- Ga2MgPdLa (F222): SevenNet-l3i5 (machine-learned potential) (remark: doubtful: the cell is unstable against strain in DFT) shear modulus (VRH average) 20.81 GPa, polycrystalline Young's modulus (Hill) 56.96 GPa, Poisson's ratio from the Hill-averaged bulk and shear moduli 0.369, aggregate compressional wave velocity V_P 3.931 km s⁻¹, aggregate shear-wave velocity V_S 1.793 km s⁻¹, Debye temperature from elastic constants 218.1 K
- RbIrS2 (R3m): GW (G0W0 from r2SCAN) calculated min. direct gap 2.253 eV
- Y2S3 (yttrium(III) sulfide) (C2/m), on the lattice of Sc2S3: PBEsol calculated min. direct gap 1.123 eV [measured: unstrained Y2S3 (monoclinic, P21/m): band gap 2.58 eV]
- BaMg2Cu2 (I4/mmm): r2SCAN+SOC atomic volume 23.6 Å^3/atom
- V2GaAlO8 (C2/m): PBEsol+U atomic volume 11.3 Å^3/atom
- Ru4La4SiGe3 (I4mm): PET-OMAD-S (machine-learned potential) incompressibility 80 GPa
- NbAl2LiO6 (R3): evGW@r2SCAN calculated min. direct gap 6.595 eV
- delafossite silver indium oxide (R-3m), +2% uniaxial strain along [11-20], other dimensions held: SOGGA strain energy E_s 2.789 meV per atom, applied uniaxial stress (σ > 0 for tension) 3.270 GPa
- LiNa2O3 (Cm): r2SCAN+D3(BJ)-ATM (remark: doubtful: it includes the strain energy of another functional's geometry) ΔH_f -1.27 eV per atom
- InPO4 (indium phosphate) (F-43m): SevenNet-0 (machine-learned potential) incompressibility 86 GPa [measured: InPO4 (Cmcm): bulk modulus 97 GPa (powder, synchrotron XRD in a diamond anvil cell)]
- In2RbCsO4 (I-4): PBEsol ΔH_f -1.52 eV per atom
- Zn2AuZr (Fm-3m): rSCAN density of electronic states g(E) within roughly 0.2 eV on either side of the Fermi level 0.470 states/eV per atom, Fermi-surface average of v_F 4.789 10⁵ m/s